Simulation summary

Hg2AgBS4 [I-4] by PBEsol -> calculated smallest direct gap 0.324 eV
Ga2TeSSe [Cc] by SCAN0 -> calculated smallest direct gap 3.436 eV
Pb3CdSe4 (lead cadmium selenide) [R-3m] by optB88-vdW -> calculated smallest direct gap 0.433 eV
Zn3Cd2STe4 [R3m] by r2SCAN -> calculated smallest direct gap 0.606 eV
ScAs3Se6 [R3m], on the lattice of ScSb3Se6 by LDA -> calculated smallest direct gap 0.526 eV
Cd4BeSe3Te2 [Imm2], at 2 GPa by mTASK -> calculated smallest direct gap 2.061 eV
ordered PbSe0.5Te0.5 [Pmm2], +0.8% uniaxial strain along [010] by HISS -> calculated smallest direct gap 0.946 eV, energy relative to the unstrained cell 0.707 meV/atom, uniaxial stress, positive in tension 0.866 GPa [measured: unstrained PbSe0.5Te0.5 (alloy, Fm-3m): band gap = 0.3 eV (300 K, optical gap)]
Mg2Pb2SnS5 (magnesium lead tin sulfide) [R3m] by PBEsol+U -> calculated smallest direct gap 0.626 eV